ordered Hf₀.₅Zr₀.₅O₂ (space group P4̄m2), shear strain of +3% between the [001] and [110] directions; HSE06@PBE; calculated lowest direct band-gap energy E_dir 6.415 eV
SnSb₂Te₄ (space group I4̄m2), under 4 GPa pressure; PET-MAD-S 1.6 (machine-learned potential); atomic volume 30.9 Å³ per atom [measured: SnSb2Te4 (R-3m) at ambient pressure: volume = 31.94 Å³/atom (diffraction)]
Hf₂SrPbO₆ (space group P4/mmm), under 12 GPa pressure; GW (G0W0 from PBE); calculated lowest direct band-gap energy E_dir 4.355 eV
ordered Mg₀.₅Cd₀.₂₅Zn₀.₂₅O (space group Pm), biaxially strained by -0.8% in the (001) plane; PBE; lattice constant a 5.347 Å; cell length b 3.334 Å; c lattice constant 5.941 Å; density 4.554 g/cm^3; average nearest-neighbor distance 2.007 Å; minimum first-shell coordination distance d_min of Zn 1.986 Å
ordered ZnSi₀.₅Ge₀.₅As₂ (space group Pc); MS2 (remark: doubtful: it includes the strain energy of another functional's geometry); E_f -0.15 eV per atom
ordered Ta₀.₅Nb₀.₅W (space group F4̄3m), lattice fixed to that of TaW₂Mo; PBEsol; average nearest-neighbor distance 2.749 Å; ⟨d⟩ from the Nb site to its 8 NNs 2.749 Å
HfTiO4 (space group Pmmm), +2.25% shear strain between [001] and [100]; PBEsol; calculated E_gap 1.88 eV [measured: HfTiO4 (orthorhombic, Pbcn): optical gap = 3.42 eV (film, annealed, indirect allowed transition, XPS Hf:Ti 0.38:0.62, optical absorption)]
ZnMgAsI (space group P3m1); PBEsol (remark: without LO-TO splitting); maximum zone-center phonon frequency (no LO-TO splitting) 330 cm^-1
theta-Ga₂Cu (space group P4/mmm), biaxially strained by -0.75% in the (001) plane; PBEsol (remark: without LO-TO splitting); maximum zone-center phonon frequency (no LO-TO splitting) 244 cm^-1
Ga2PSb (space group R3m); PBE; atomic volume 25.3 Å³ per atom
Sn₂InCu₃Ag₂ (space group Pm), shear strain of +4.5% between the [001] and [010] directions; r2SCAN; density of states within about 0.2 eV of the Fermi energy 0.318 states/eV per atom; E_strained − E_unstrained 3.152 meV/atom; σ_shear 1.197 GPa
ruthenarsenite (ruthenium arsenide); PBEsol; density of states within about 0.2 eV of the Fermi energy 0.647 states/eV per atom